First-principles data

C2N2Nb2TaV (space group Pm, No. 6), superlattice with a 1 + 1 repeat by MACE-MPA-0 (machine-learned potential) → mean atomic volume 10.8 Å³/atom
O6Sr2TiZr (space group Pmm2, No. 25) by PBEsol → mean atomic volume 13.1 Å³/atom
B2CdLi (space group P-6m2, No. 187), superlattice with a 3 + 3 repeat by PBEsol → mean atomic volume 12.1 Å³/atom
LiSbS3 (space group R3c) by PET-OMat-S (machine-learned potential) → mean atomic volume 20.7 Å³/atom
C2Ru6ScZr (space group P4/mmm, No. 123), superlattice with a 1 + 1 repeat by PBE → mean atomic volume 13.6 Å³/atom
AlCo4Fe2Zn (space group P4/mmm, No. 123), superlattice with a 2 + 2 repeat by SevenNet-0 (machine-learned potential) → mean atomic volume 11.7 Å³/atom
AgAuCu2 (space group P3m1, No. 156) by PBEsol → mean atomic volume 14.5 Å³/atom
Li2SrNb2O7 (space group I4/mmm) by PBE → mean atomic volume 12.1 Å³/atom [experimental value: volume = 11.76 Å³/atom (diffraction)]
gallium phosphide (GaP) (space group R-3m, No. 166) by PBE → mean atomic volume 21.0 Å³/atom [experimental value: GaP (F-43m): volume = 20.24 Å³/atom (diffraction)]
CsSnBrCl2 (space group P4/mmm) by PBE → mean atomic volume 37.3 Å³/atom
Co2CuNi (space group P2/m, No. 10) by PBEsol → mean atomic volume 10.6 Å³/atom
ordered Hg0.5Zn0.5Te (space group P3m1, No. 156) by MACE-MPA-0 (machine-learned potential) → mean atomic volume 33.2 Å³/atom
Al2LiNaS4 (space group P3m1, No. 156), superlattice with a 1 + 1 repeat by r2SCAN → mean atomic volume 21.6 Å³/atom
CHfNZr (space group P-6m2, No. 187), superlattice with a 2 + 2 repeat by PBE → mean atomic volume 12.4 Å³/atom
O4SnZr (space group P21/c, No. 14) by SevenNet-0 (machine-learned potential) → mean atomic volume 13.0 Å³/atom
I4S2Sb4SeTe (space group Pm, No. 6), superlattice with a 1 + 1 repeat by PET-MAD-S 1.6+D3(BJ) (machine-learned potential) → mean atomic volume 32.0 Å³/atom
CoHfNi (space group Imma, No. 74), superlattice with a 1 + 1 repeat by PET-OMat-S (machine-learned potential) → mean atomic volume 13.6 Å³/atom
CoFeNi (space group I4mm, No. 107) by MEAM (force field) → mean atomic volume 11.3 Å³/atom
Pb4C2SiGe (space group Pm), 2 + 2 superlattice by PET-MAD-S 1.6 (machine-learned potential) → mean atomic volume 24.9 Å³/atom
GeSSe (space group P3m1) by LDA → mean atomic volume 20.1 Å³/atom
H2NaO2Rb (space group Pm, No. 6) by MACE-MPA-0 (machine-learned potential) → mean atomic volume 17.5 Å³/atom
AlCo2Cu2In (space group P3m1, No. 156), superlattice with a 1 + 1 repeat by PBE → mean atomic volume 14.0 Å³/atom
N2OSiTi (space group Cc, No. 9) by PBE → mean atomic volume 14.5 Å³/atom
AlGaIn4Sb6 (space group P3m1, No. 156), superlattice with a 2 + 2 repeat by PET-OMat-S (machine-learned potential) → mean atomic volume 34.4 Å³/atom
K2ClI (space group R-3m) by PBE → mean atomic volume 38.9 Å³/atom
HfS8SiTi2 (space group Pmmm, No. 47), superlattice with a 1 + 1 repeat by PET-OMAD-S (machine-learned potential) → mean atomic volume 19.3 Å³/atom
AlGaIn2P4 (space group P-4m2, No. 115), superlattice with a 1 + 1 repeat by GFN1-xTB (tight binding) → mean atomic volume 23.8 Å³/atom
Al3As2Ga3P2Sb2 (space group Pm, No. 6), superlattice with a 1 + 1 repeat by PBEsol → mean atomic volume 23.9 Å³/atom
HfTiC2 (space group C2/m) by PBE → mean atomic volume 11.4 Å³/atom
La3Sc (space group Imm2, No. 44) by r2SCAN → mean atomic volume 34.4 Å³/atom
diamond cubic silicon by Tersoff (force field) → mean atomic volume 20.0 Å³/atom [experimental value: volume = 20.02 Å³/atom (diffraction)]
TiZrSi (space group Cmcm) by PBEsol → mean atomic volume 17.3 Å³/atom